First-principles data

GGA-PBE gives ZrCoAs in P-42m an electronic DOS in a window of about ±0.4 eV centered on the Fermi energy of 0.551 states/eV per atom and a configurational energy (F4̄3m ordering taken as zero) of 408.6 meV/atom.
PBEsol+U gives orthorhombic PbSrTi₂O₆ in Pmm2 (at the lattice parameters of BaSrTi₂O₆) a calculated minimum vertical band gap of 2.691 eV.
PBEsol+D3 gives monoclinic Ga₃AlPAs₃ in Cm a hole conductivity effective mass (directional harmonic mean) of 0.153 m0.
Experiment gives unstrained BN (F-43m) a volume of 5.91 Å³/atom (diffraction). PET-OMat-S (machine-learned potential) predicts that wurtzite boron nitride (ε_biax = -1% in the (112̄0) plane) has a cell volume per atom of 6 A^3/atom.